crystal & symmetry & case & functional & remark & result & observed \\
\hline
In$_{4}$BAs$_{4}$Sb & R3m & - & SevenNet-0 (machine-learned potential) & - & bulk modulus B 46 GPa & - \\
Cd$_{3}$SbBrCl$_{2}$ & Pm & - & SCAN & doubtful: it includes the strain energy of another functional's geometry & enthalpy of mixing ΔH$_{mix}$ from the Pm end members Cd$_{3}$SbBr$_{3}$ and Cd$_{3}$SbCl$_{3}$ -0.043 meV/atom & - \\
AlB2-type HfB$_{2}$ & - & - & SOGGA & - & volume 10 Å^3/atom & volume = 9.90 Å³/atom (diffraction) \\
Ga$_{2}$ZnLa & R-3m & on the lattice of LaAuGa2 & r2SCAN meta-GGA & - & calculated electronic band gap 0.0 eV & - \\
InZr$_{4}$AlC$_{2}$ & P-6m2 & - & DFT (PBEsol) & - & bulk modulus B 130 GPa & - \\
Zn$_{3}$Ca$_{2}$Se$_{5}$ & R3m & - & MACE-MPA-0 (machine-learned potential) & without LO-TO splitting & maximum zone-center phonon frequency (no LO-TO splitting) 255 cm-1 & - \\
AlB2-type ScB$_{2}$ & - & +3% uniaxial strain along [0001] & r2SCAN meta-GGA & - & volume 10 Å^3/atom & unstrained ScB2 (P6/mmm): volume = 10.08 Å³/atom (diffraction) \\
Al$_{5}$Co$_{2}$Ru$_{3}$ & P2/m & - & MACE-MPA-0 (machine-learned potential) & - & arithmetic mean of the Voigt and Reuss shear moduli 118.1 GPa; Hill-averaged Young's modulus 292.4 GPa; Poisson's ratio from the Hill-averaged bulk and shear moduli 0.238; longitudinal sound speed in the polycrystalline material 6.927 km s⁻¹; shear sound speed (polycrystalline) 4.061 km s⁻¹; Debye temperature derived from elastic moduli 571.6 K & - \\
K2AcLaO4 & P2/m & - & DFT (PBEsol) & - & bulk modulus B 66 GPa & - \\
In2Ga2AlP5 & I-4m2 & - & DFT (PBEsol) & - & m$_{h}$* (harmonic average over directions) 0.210 m0; arithmetic mean of the Voigt and Reuss shear moduli 41.33 GPa; Hill-averaged Young's modulus 105.2 GPa; single-crystal elastic constant C11 140.8 GPa; single-crystal elastic constant C12 32.30 GPa & - \\
Rb$_{2}$SBr$_{4}$ & I4/mmm & - & DD-PBE0 & - & calculated electronic band gap 4.4 eV & - \\
NiAl & R-3m & - & HSE06 hybrid DFT & - & volume 12 Å^3/atom & NiAl (Pm-3m): volume = 11.96 Å³/atom (diffraction) \\
K2AuF & R-3m & - & vdW-DF2 & - & calculated direct gap E$_{g}$,dir 2.576 eV & - \\
Al$_{3}$CuY$_{2}$ & Cm & - & DFT (PBEsol) & - & volume 20 Å^3/atom & - \\
GaAlZn$_{2}$Ag$_{2}$Te$_{6}$ & P1 & - & HSE06 hybrid DFT & - & calculated electronic band gap 1.1 eV & - \\
BaNiSn3 & I4mm & +1% biaxial strain in the (001) plane & PET-OMAD-S (machine-learned potential) & without LO-TO splitting & maximum zone-center phonon frequency (no LO-TO splitting) 201 cm-1 & - \\